r2SCAN predicts that Zn₁₁Mg₃ (space group Immm, #71) has a heat of formation of -0.06 eV/atom.
r2SCAN+rVV10 gives Y₃PTe₃ (space group P2₁/m, #11) a heat of formation of -1.68 eV/atom.
vdW-DF3-opt2 gives DyOBr (space group R-3m, #166) a heat of formation of -3.08 eV/atom.
r2SCAN predicts that Al₂Hf (space group Fd-3m, #227) (NM calculation) has a heat of formation of -0.51 eV/atom.
r2SCAN predicts that MgTl₂SiTe₄ (space group I-42m, #121) has a heat of formation of -0.49 eV/atom.
r2SCANh predicts that Be₁₅CdTe₈S₈ (space group C2, #5) has a heat of formation of -0.77 eV/atom.
PBEsol predicts that W₂Si (space group Fddd, #70) has a heat of formation of -0.21 eV/atom.
r2SCAN predicts that Ga2Ti2O7 (space group P21/c) has a heat of formation of -2.67 eV/atom.
r2SCAN gives Ni₈FeLaGe₄ (space group I4/mcm, #140) a heat of formation of -0.36 eV/atom.
r2SCAN gives BiSc₂P (space group P6₃/mmc, #194) a heat of formation of -1.24 eV/atom.
HSE06 gives SrLa2O4 (space group Fd-3m) a heat of formation of -3.25 eV/atom.
r2SCAN gives Nb₄Ti₃Ba₈O₂₄ (space group P-3m1, #164) a heat of formation of -3.28 eV/atom.
HSE06 predicts that SrAs₂O₆ (space group P-31m, #162) has a heat of formation of -1.82 eV/atom.
r2SCAN gives SnMn (space group P6/mmm, #191) a heat of formation of -0.04 eV/atom.
r2SCAN predicts that Nb₄TaC₅ (space group Immm, #71) has a heat of formation of -0.65 eV/atom.
r2SCAN gives V₃ScO₉ (space group C2/c, #15) a heat of formation of -2.79 eV/atom.
In experiments on Cu8GeS6 (Pmn21), the formation enthalpy is -433.2 kJ/mol, or -0.2993 eV/atom (EMF with Cu4RbCl3I2 solid electrolyte). r2SCAN predicts that Cu₈GeS₆ (space group Pmn2₁, #31) has a heat of formation of -0.25 eV/atom.
HSE06 predicts that Sr₇HfB₆O₁₈ (space group R-3, #148) has a heat of formation of -3.00 eV/atom.
rev-vdW-DF2 predicts that Ge₃As₂Te₆ (space group R-3m, #166) has a heat of formation of -0.05 eV/atom.
r2SCAN predicts that V₇NbC₈ (space group Fm-3m, #225) (NM calculation) has a heat of formation of -0.52 eV/atom.
HSE06 predicts that Sn₂La₉SrO₁₈ (space group P-3, #147) has a heat of formation of -3.13 eV/atom.
r2SCAN+rVV10 gives Zr₃Te₂ (space group I4/mmm, #139) a heat of formation of -0.85 eV/atom.
r2SCAN predicts that Ti5Co3 (space group P4/mmm) has a heat of formation of -0.30 eV/atom.
r2SCAN predicts that Cu₂SrSb₂ (space group P4/nmm, #129) has a heat of formation of -0.50 eV/atom.